Simulation summary

crystal & symmetry & case & theory & result & experimental value \\
\hline
Ca$_2$RuH$_4$ & I4/mmm, no. 139 & - & r2SCAN meta-GGA & atomic volume 12.7 Å³ per atom & - \\
CdBe$_2$Br$_6$ & Pmm2, no. 25 & - & rev-vdW-DF2 & volumetric mass density 4.20 g cm⁻³; decomposition energy ΔE$_d$ (compound minus competing phases) 47 meV per atom & - \\
Tl$_2$SnSb$_2$S$_6$ & P$\bar{3}$, no. 147 & - & r2SCAN meta-GGA & high-frequency dielectric constant 7.81 & - \\
TlGeI$_2$Cl & Cm, no. 8 & - & HSE06 with spin-orbit coupling & HSE06 valence-band-edge Rashba constant 0.22 eV Å; overall proportion of CBM spin polarization along one axis from HSE06 95 %; HSE06 lowest direct band gap minus fundamental band gap, both including spin–orbit coupling 0.01 eV; HSE06-calculated overall uniaxial share of spin polarisation at the valence band edge 53 %; valley splitting energy at the top of the valence band with the HSE06 hybrid functional 0.000 meV & - \\
LiGaTeS & Pna2$_1$, no. 33 & - & r2SCAN meta-GGA & atomic volume 24.6 Å³ per atom & - \\
CuCrF$_6$ & P$\bar{1}$, no. 2 & - & HSE06 hybrid DFT & calculated direct gap E$_g$^dir 3.08 eV; volumetric mass density 3.71 g cm⁻³ & - \\
LaOI (lanthanum oxyiodide) & R$\bar{3}$m, no. 166 & - & r2SCAN+D4 & volumetric mass density 5.69 g cm⁻³; decomposition energy ΔE$_d$ (compound minus competing phases) 134 meV per atom & - \\
K$_3$Nb$_3$O$_6$(BO$_3$)$_2$ & P31m, no. 157 & - & r2SCAN meta-GGA & high-frequency dielectric constant 4.14 & - \\
YTiVO$_6$ & P2$_1$/c, no. 14 & - & r2SCAN meta-GGA & calculated direct gap E$_g$^dir 2.52 eV & - \\
Na$_2$ZnSiSe$_4$ & I$\bar{4}$2m, no. 121 & - & r2SCAN meta-GGA & maximum eigenvalue of the hole effective-mass tensor 2.54 m_0; splitting between the top two valence bands at the VBM 0.35 eV; closest approach in energy of the next band to the lowest conduction band in the vicinity of the CBM 1.66 eV; minimum VB1–VB2 splitting over states near the VBM 0.13 eV & - \\
LiZnInS$_2$ & R3m, no. 160 & - & r2SCAN meta-GGA & volumetric mass density 4.14 g cm⁻³; decomposition energy ΔE$_d$ (compound minus competing phases) 58 meV per atom & - \\
ScMo$_2$ & Fd$\bar{3}$m, no. 227 & - & r2SCAN meta-GGA & line resistivity at 8 nm linewidth and 300 K (square cross-section, r2SCAN) 32.7 μΩ-cm & - \\
MgZnGe$_2$As$_4$ & I$\bar{4}$, no. 82 & - & DD-RSH-CAM with spin-orbit coupling & calculated E$_g$ 1.30 eV & - \\
Na$_2$(N$_3$)(OCN) & R3m, no. 160 & - & r2SCAN meta-GGA & magnetization M 0.00 μ_B/atom & - \\
Cs$_2$LiCl$_3$ & Cmcm, no. 63 & - & r2SCAN+rVV10, at 0 K, by one route & spontaneous electric polarisation (P$_s$) 0.0 μC/cm2 & - \\
Li$_3$Pd$_2$ZnSi$_2$ & R3m, no. 160 & - & r2SCAN meta-GGA & volumetric mass density 5.63 g cm⁻³; decomposition energy ΔE$_d$ (compound minus competing phases) 32 meV per atom; energy of cohesion 3.46 eV per atom; density of states at the Fermi level 0.28 per eV per atom & - \\
ScSF & C2/m, no. 12 & - & r2SCAN+D4 & volumetric mass density 3.02 g cm⁻³ & - \\
BaPaP$_2$ & R$\bar{3}$m, no. 166 & - & r2SCAN meta-GGA & volumetric mass density 6.42 g cm⁻³; decomposition energy ΔE$_d$ (compound minus competing phases) 18 meV per atom; energy of cohesion 5.18 eV per atom; density of states at the Fermi level 0.69 per eV per atom & - \\
K$_3$Cu$_3$As$_2$ & R$\bar{3}$m, no. 166 & - & r2SCAN+rVV10 & E$_f$ -0.38 eV per atom & - \\
Sr2TlN & Cmcm, #63 & wavelength: 633, thickness: 10 & r2SCAN, for the best-conducting or the mean polarisation & first plasmon energy E$_p$ (best-conducting or mean polarisation) 9.40 eV & - \\
DyNiSb & F-43m & - & r2SCAN meta-GGA & atomic volume 20.9 Å³ per atom & volume = 20.92 Å³/atom (diffraction) \\
GeF2 & P212121 & - & HSE06 hybrid DFT & calculated E$_g$ 5.21 eV & - \\
Cu3Au-type MnNi$_3$ & - & - & r2SCAN meta-GGA & r.m.s. velocity on the Fermi surface 5.79 10⁵ m/s; ω$_p$↑² − ω$_p$↓² (↑ majority spin, ↓ minority spin) 19.4 eV² & - \\
LiRuAs & P4/nmm, no. 129 & - & r2SCAN+rVV10, from the Fermi surface & direction-averaged plasma frequency 3.19 eV & - \\